Computed values

formula & symmetry & case & expt. & method & remark & result \\
\hline
Rb2TaNbO6 & Pmm2, no. 25 & under 10 GPa & - & DFT (PBEsol) & - & atomic volume 12.5 Å³ per atom \\
CoFe$_7$ & Cmmm & - & - & DFT (PBEsol) & - & E$_f$ 0.00 eV/atom \\
Cs2Te3 & Cmc21 & - & - & PET-OMat-S (machine-learned potential) & - & atomic volume 48.3 Å³ per atom \\
BaCaO6Zr2 & No. 123 & - & - & HSE06@PBE & - & calculated bandgap 5.08 eV \\
infinite-layer CuCaO$_2$ & - & +2.4% (001) biaxial strain & - & PW91 & - & N(E) within ~0.2 eV of E$_F$ 0.202 states/eV per atom; average electron speed at the Fermi level 6.075 10⁵ m/s; E(ε) − E(0) 16.86 meV per atom; average of the two in-plane principal stresses (tension taken as positive) 9.272 GPa \\
In2GaAlO6 & Cm, no. 8 & uniaxial strain ε = +1.6% along [010] & - & PET-OMAD-S+D3(BJ) (machine-learned potential) & - & E(ε) − E(0) 1.681 meV per atom; tension-positive uniaxial stress 2.906 GPa \\
PbSnAsBi & R3m & - & - & PET-MAD-S 1.6 (machine-learned potential) & - & lowest optical-branch frequency at the BZ center (negative for an imaginary mode) 27.43 1/cm \\
K$_2$O$_6$IBr & Cm & - & - & DFT (PBEsol) & - & static dielectric constant κ 8.8 \\
Ag2CeAs2 & P-3m1 & -1% biaxial strain in the (10-10) plane & - & PET-OMat-S+D3(BJ) (machine-learned potential) & - & E(ε) − E(0) 2.105 meV per atom; average of the two in-plane principal stresses (tension taken as positive) -1.611 GPa \\
In & I4/mmm & +3.6% biaxial strain in the (001) plane, other dimensions held & - & PW91 & - & N(E) within ~0.2 eV of E$_F$ 0.505 states/eV per atom; average electron speed at the Fermi level 13.12 10⁵ m/s \\
α-NiS & - & +2.4% (11-20) biaxial strain & - & PET-OMat-S (machine-learned potential) & - & lowest optical-branch frequency at the BZ center (negative for an imaginary mode) 72.50 1/cm \\
Zn4SbB3O10 & Cm & - & - & MACE-MPA-0 (machine-learned potential) & - & E$_f$ -1.92 eV/atom \\
MoSSe & P-3m1 & -3% (0001) biaxial strain & MoSSe (P3m1): optical gap = 1.78 eV (film, 1 layer, 0 K, photoluminescence of the neutral exciton) & GW (G0W0 from PBE) & doubtful & calculated bandgap 1.15 eV \\
TaSiCSn & P3m1 & under 15 GPa & - & DFT (PBEsol) & - & length of lattice vector a 3.029 Å; cell parameter along the c axis 22.64 Å; density ρ 9.406 g/cc; mean nearest-neighbour distance 2.127 Å; minimum first-shell coordination distance d$_{min}$ of Si 1.750 Å; largest Si–ligand distance in the first coordination shell 1.865 Å \\
fluorite-type SrCl2 & Fm-3m & +2% biaxial strain in the (001) plane & - & DFT (PBE) & without LO-TO splitting & highest-frequency Γ mode without LO–TO splitting 174 1/cm \\
ZrWSe$_4$ & Pmn2$_1$ & - & - & rev-vdW-DF2 & - & density ρ 7.279 g/cc; mean nearest-neighbour distance 2.597 Å; length of lattice vector a 3.512 Å; cell length b 6.081 Å; cell parameter along the c axis 12.63 Å; avg. NN distance at the Zr site (6 neighbors) 2.666 Å \\
Ta$_2$ZrC$_3$ & P-3m1 & - & - & PET-OMAD-S (machine-learned potential) & - & atomic volume 11.4 Å³ per atom \\
rock-salt HfC & Fm-3m & - & bulk modulus = 241 GPa (298 K) & DFT (PBE) & - & K$_0$ 241 GPa \\
LuGa3 & Pm-3m & - & - & DFT (r2SCAN) & doubtful & average electron speed at the Fermi level 8.304 10⁵ m/s \\
H2SiMoO6 & R-3 & - & - & DFT (r2SCAN) & - & directionally averaged hole effective mass (harmonic mean) 0.897 mₑ \\
NiPd$_3$GeSi$_3$ & Pm & - & - & SevenNet-l3i5 (machine-learned potential) & - & lowest optical-branch frequency at the BZ center (negative for an imaginary mode) 68.98 1/cm \\
MoWO$_6$ & Cmm2 & - & - & revTPSS & doubtful & directionally averaged hole effective mass (harmonic mean) 1.645 mₑ \\
HfRuN2 & P-6m2 & on the lattice of HfZrN2 & - & DFT (PBEsol) & - & mean nearest-neighbour distance 2.262 Å; avg. NN distance at the Ru site (6 neighbors) 2.268 Å \\
Ni$_2$Na$_7$CsO$_6$ & C2/m & - & - & DFT (r2SCAN) & - & maximum local spin moment 1.470 μB \\